Simulation summary

Formula, Space group, Case, Theory, Remark, Result, experimental value
wurtzite cadmium(II) telluride, P63mc, "(10-10) facet, 8.1 Å thick layer", PBE, -, ionisation energy 5.3 eV, CdTe (F-43m): ionisation energy = 5.8 eV
gallium aluminum oxide (GaAlO3), R-3, "(11-20) facet, 4.9 Å thick layer", PBE, -, ionisation energy 6.7 eV, -
lanthanum palladium antimonide (LaPd2Sb2), P4/nmm, "(100) facet, 9.2 Å thick layer", PET-OMat-S (machine-learned potential), -, surface energy 0.7 J/m^2, -
tetragonal silver monoiodide, P4/nmm, "2D sheet, 3 monolayers", PBE+D4, -, electron affinity 3.9 eV, -
gadolinium lanthanum oxide (GdLaO3), P3m1, "(11-20) facet, 7.6 Å thick layer", PBEsol, -, mean NN distance 2.230 Å; vertical distance between the film's topmost and bottommost nuclei 5.948 Å; shortest interatomic distance 2.152 Å, -
ordered In0.5Ga0.5Se0.5Te0.5, P-6m2, "As at the Te position, 1 of 8 replaced", RPBE+D3, doubtful: it includes the strain energy of another functional's geometry, substitutional energy 0.8 eV, -
tin lead sulfide (SnPbS2), P4/mmm, -, PBEsol, -, calculated density 6.540 g/cm^3; mean NN distance 2.914 Å; average distance between Pb and its 6 nearest neighbours 2.915 Å; average distance between Sn and its 6 nearest neighbours 2.915 Å, "SnPbS2 (teallite, Pnma): density = 6.36 g/cm³ (measured specific gravity)"
zincblende tin monocarbide, -, "(110) facet, 7.1 Å film with H-terminated surfaces", HSE06+D3(BJ), -, calculated VBM–CBM gap 3.0 eV, -
ordered Sb2Se0.5S0.5Te2, -, 2D sheet, revPBE, doubtful: it includes the strain energy of another functional's geometry, heat of formation -0.1 eV per atom, -
cesium strontium antimonide (Cs5Sr2Sb3), I4/mmm, -, SevenNet-l3i5 (machine-learned potential), without LO-TO splitting, highest optical phonon frequency at Γ 102 cm-1, -
tungsten(IV) selenide, -, "Ga at the W position in a sheet, 1 of 12 replaced", PBE, -, work function Φ 4.8 eV, -
tantalum disilicide, P3212, "neutral Si vacancy, Ta-rich limit, 27-atom supercell", PBEsol, -, defect formation enthalpy ΔH_f 1.7 eV, -
intermetallic TaW, Cmmm, "(010) facet, 9.3 Å thick layer", PBE, -, surface energy 2.7 J/m^2, -
ordered Ge0.75Si0.25O2, C2, -, PBEsol, -, atomic volume 15 Å³ per atom, -
indium monophosphide, -, "(110)-oriented film, roughly 8 angstroms thick", PW91, -, density of states N(E) averaged over approximately E_F ± 0.2 eV 0.335 states/eV per atom, -
aluminum orthotantalate, C2/m, "(100) facet, 5.8 Å thick layer", HSE06@PBE, -, electron affinity 2.6 eV, -
ordered Mg0.25Zn0.75O, P3m1, -, HSE06, -, calculated largest energy gap near the Fermi level 2.755 eV; calculated energy gap between occupied and unoccupied states 2.755 eV, "Mg0.25Zn0.75O (alloy, wurtzite, P63mc): band gap = 3.8 eV (film, 300 K, optical absorption)"
hexagonal α-dialuminum trisulfide, -, "neutral Al vacancy (5-fold site), Al-rich limit, 30-atom supercell", r2SCAN, doubtful: it includes the strain energy of another functional's geometry, defect formation enthalpy ΔH_f 5.9 eV, -
cubic aluminium arsenide, -, "(110) facet, 16.2 Å thick layer", PBEsol+D3(BJ)-ATM, -, electron affinity 4.5 eV, "AlAs (zincblende, F-43m): electron affinity = 3.5 eV (298 K)"
ordered In0.5Ga0.5N, Pmn21, -, r2SCAN, -, heat of formation -0.3 eV per atom, -
zinc-blende InSb, F-43m, "(110) surface, 14.1 Å film", PET-MAD-S 1.6 (machine-learned potential), -, surface energy 0.5 J/m^2, -
ordered Sn0.5Ge0.5Se, P21/m, -, HSE06@PBE, -, calculated VBM–CBM gap 1.0 eV, -
ordered In0.5Ga0.5P0.5As0.5, P3m1, "(11-20) facet, 4.1 Å thick layer", PBE, doubtful: it includes the strain energy of another functional's geometry, surface energy 0.4 J/m^2, -
ordered Zr0.5Ti0.5Si2, Amm2, "(010) facet, 3.6 Å thick layer", PBEsol, -, mean NN distance 2.436 Å; vertical distance between the film's topmost and bottommost nuclei 2.765 Å; shortest interatomic distance 2.362 Å, -